DFT results

1. Cs2PbCl4Br2 (I4/mmm, tetragonal), in the Cs2GeCl4Br2 lattice: PBEsol theoretical band gap E_g 0.58 eV
2. AgZn2AlO4 (I-42m, tetragonal): r²SCAN+D4 harmonic mean of the directional hole effective masses 2.191 m_e, largest normal-mode wavenumber at the simulation cell's Brillouin-zone center 741.5 cm-1
3. Bi12SnO20 (I23, cubic), -3.6% uniaxial deformation along [111]: HISS theoretical E_g^dir 4.588 eV, strain energy E_s 4.842 meV/atom, applied uniaxial stress (σ > 0 for tension) -2.686 GPa
4. KNa2As (Fm-3m, cubic): PBEsol theoretical band gap E_g 0.54 eV
5. InAl2N3 (Cc), on the lattice of GaAl2N3: r2SCAN static ε_r 8.3
6. In5AlAs3Bi3 (P3m1, trigonal), in the In5AlAs3Sb3 lattice: PBEsol (remark: without LO-TO splitting) maximum zone-center phonon frequency (no LO-TO splitting) 353 cm-1
7. NaIrTe2 (P63/mmc, hexagonal), (0001) plane strained biaxially by -1.5%: PET-OMat-S (machine-learned potential) strain energy E_s 3.878 meV/atom, mean in-plane stress σ_∥ (positive = tensile) -1.544 GPa
8. Ag2VAsO6 (P-1, triclinic): r2SCAN volume 13.1 Å3/atom
9. Ag2Si (P4/nmm, tetragonal): LDA DOS within ~0.2 eV of E_F 0.385 states/eV per atom
10. TaNb3Ni2 (Fmm2), on the lattice of TaW3Ni2: r2SCAN (remark: without LO-TO splitting) maximum zone-center phonon frequency (no LO-TO splitting) 367 cm-1
11. L12 Mn3Ge (Pm-3m), -1% biaxial strain in the (001) plane: r2SCAN total magnetic moment per atom 2.33 μ_B/atom; vs experimental value: unstrained Mn3Ge (D0_22, I4/mmm): saturation moment per atom 0.23 μB (298 K, composition Mn3.4Ge)
12. HgBe3S3Se (R3m, rhombohedral), -2% uniaxial deformation along [11-20]: PET-MAD-S 1.6+D3(BJ) (machine-learned potential) strain energy E_s 2.468 meV/atom, applied uniaxial stress (σ > 0 for tension) -2.314 GPa
13. Be2Hg2Se3Te (R3m): r2SCAN (remark: without LO-TO splitting) maximum zone-center phonon frequency (no LO-TO splitting) 555 cm-1
14. ordered Ba0.5Sr0.5NiRuGe2 (C222, orthorhombic), in the BaCaNi2Ru2Ge4 lattice: optB88-vdW DOS within ~0.2 eV of E_F 0.420 states/eV per atom
15. LaCoNiAs2 (F222): TM total magnetic moment per atom 0.23 μ_B/atom
16. GeBi2Te4 (R3m, rhombohedral): r²SCAN+rVV10 volume 33.1 Å3/atom; vs experimental value: GeBi2Te4 (R-3m): volume 29.61 Å³/atom (diffraction)
17. SrPb3S4 (R-3m, rhombohedral), +1% uniaxial deformation along [1-100]: r2SCAN theoretical band gap E_g 1.23 eV
18. half-Heusler ZrIrAs: PBEsol isotropic shear modulus μ (Hill approximation) 65.93 GPa, isotropic Young's modulus in the Voigt–Reuss–Hill (VRH) scheme 175.5 GPa, elastic tensor component C11 246.0 GPa, elastic tensor component C12 136.7 GPa, elastic tensor component C44 74.73 GPa
19. ordered K0.5Na1.5HOCl (Pm, monoclinic): HSE06 (remark: doubtful) harmonic mean of the directional hole effective masses 2.947 m_e
20. ordered SnSb1.5As1.5 (Fmm2, orthorhombic): WC (remark: doubtful: it includes the strain energy of another functional's geometry) formation energy from the elements 0.00 eV per atom
21. Ba3OTe2 (P-3m1): PBEsol (remark: without LO-TO splitting) maximum zone-center phonon frequency (no LO-TO splitting) 237 cm-1
22. AlBiCl6 (P312, trigonal): SevenNet-0+D3(BJ) (machine-learned potential) volume 27.7 Å3/atom; vs experimental value: AlBiCl6 (P21/c): volume 29.79 Å³/atom (diffraction)
23. CrSeTe (P3m1, trigonal): r²SCAN+rVV10 total magnetic moment per atom 0.82 μ_B/atom
24. Cs2K2OBr2 (I4/mmm, tetragonal): PBEsol (remark: without LO-TO splitting) maximum zone-center phonon frequency (no LO-TO splitting) 249 cm-1
25. In2GaAl3P6 (P31m, trigonal): LDA volume 21.5 Å3/atom
26. RaMgPH (P3m1): PBEsol softest optical mode frequency at q = 0 (negative if unstable) 124.0 cm-1, ⟨ε_∞⟩ 7.984, static refractive index n(0) averaged over directions 2.826, birefringence Δn (n_e − n_o) -0.085
27. Ca2PdCuAl4 (Amm2, orthorhombic): r²SCAN+SOC DOS within ~0.2 eV of E_F 0.366 states/eV per atom
28. MgRh2CuB (P4/mmm, tetragonal), in the MgRh2PtB lattice: PBEsol (remark: doubtful) ab-plane electron-phonon resistivity at 300 K 45.64 μΩ cm, phonon contribution to the c-axis resistivity at 300 K 40.18 μΩ cm, electron-phonon interaction constant lambda 0.185, electronic MFP λ_e (T = 300 K) 14.84 nm
29. Mg2Sc2S2Se3 (P-3m1): PET-OMat-S+D3(BJ) (machine-learned potential) (remark: without LO-TO splitting) maximum zone-center phonon frequency (no LO-TO splitting) 474 cm-1
30. K2YBiS4 (P2/m), +2.25% uniaxial strain along [100], other dimensions held: PBEsol softest optical mode frequency at q = 0 (negative if unstable) 58.88 cm-1
31. Nb3MoO6 (R3, rhombohedral): PBEsol softest optical mode frequency at q = 0 (negative if unstable) 104.5 cm-1
32. Mg2PbS3 (P-3m1, trigonal), (0001) plane strained biaxially by +1%: PBEsol+D3(BJ) theoretical E_g^dir 1.712 eV